Computed values

According to MACE-MPA-0+D3(BJ) (machine-learned potential), ordered In$_{0.5}$GaAl$_{0.5}$Se$_3$ (C2/c) has an average volume per atom of 24 Å3/atom.
At the HSE06 hybrid DFT level, ZrTiPt2Pd4 (P4/mmm) shows an average volume per atom of 15 Å3/atom.
At the rev-vdW-DF2 level, montroydite (mercuric oxide) (Pnma) shows an average volume per atom of 17 Å3/atom. As measured, it has a volume of 16.07 Å³/atom (diffraction).
According to HSE06 hybrid DFT, GaAlTe3 (Cc) has an average volume per atom of 32 Å3/atom.
At the DFT (PBEsol) level, Ti$_3$GaO$_6$ (R3) shows an average volume per atom of 10 Å3/atom.
At the CHGNet 0.3.0 (machine-learned potential) level, Mn$_2$Ga$_2$Si (P$\bar{3}$m1) shows an average volume per atom of 14 Å3/atom.
At the r2SCAN+D3(BJ) level, InGa$_5$Te$_3$Se$_3$ (Cm) shows an average volume per atom of 29 Å3/atom.
According to DFT-LDA, SrZn$_2$F$_6$ (C2/m) has an average volume per atom of 14 Å3/atom.
At the DFT (PBEsol) level, Ag$_3$Sn$_2$Sb$_2$ (P$\bar{1}$) (remark: doubtful: the cells may differ in a second way, such as a distortion that only some of them made, so their differences needn't come from the stated change) shows an average volume per atom of 23 Å3/atom.
At the WC level, CdHgGeSe4 (I-4) shows an average volume per atom of 25 Å3/atom.
At the r2SCAN meta-GGA level, zinc metastannate (Pnc2) shows an average volume per atom of 11 Å3/atom.
At the HSE06 hybrid DFT level, RbAuS$_2$ (P4/mbm) shows an average volume per atom of 27 Å3/atom.
According to DFT (PBEsol), Hf$_6$PtTe$_2$ (P$\bar{6}$2m) has an average volume per atom of 21 Å3/atom.
At the MACE-MPA-0 (machine-learned potential) level, BaSr$_2$Au$_3$Zn$_6$Ga$_3$ (Fmm2) shows an average volume per atom of 22 Å3/atom.
At the PET-OMat-S (machine-learned potential) level, Sc2RuGeSi (C2/m) shows an average volume per atom of 18 Å3/atom.
At the PET-OMat-S (machine-learned potential) level, Mg$_2$YAu$_2$ (I4/mmm) shows an average volume per atom of 22 Å3/atom.
At the HSE06+D3 level, Si$_2$OSe$_3$ (C2/m) shows an average volume per atom of 26 Å3/atom.
According to r2SCAN meta-GGA, Ba$_2$Al$_2$P$_2$N (I4/mmm) has an average volume per atom of 25 Å3/atom.
At the r2SCAN meta-GGA level, TiNi$_6$Al (P4/mmm) shows an average volume per atom of 11 Å3/atom.
At the PBEsol+U level, ordered FeSi$_4$As$_{1.5}$P$_{2.5}$ (P1) shows an average volume per atom of 16 Å3/atom.
At the PET-MAD-S 1.6 (machine-learned potential) level, Sc4AgAuHgAl (C2/m) shows an average volume per atom of 20 Å3/atom.
At the PET-OMat-S (machine-learned potential) level, TiNbNi$_2$ (Imma) shows an average volume per atom of 14 Å3/atom.
According to DFT (PBEsol), CaZn$_2$O$_3$ (Immm) has an average volume per atom of 11 Å3/atom.
At the DFT (PBEsol) level, CuZnGaSe$_3$ (Cm) shows an average volume per atom of 22 Å3/atom.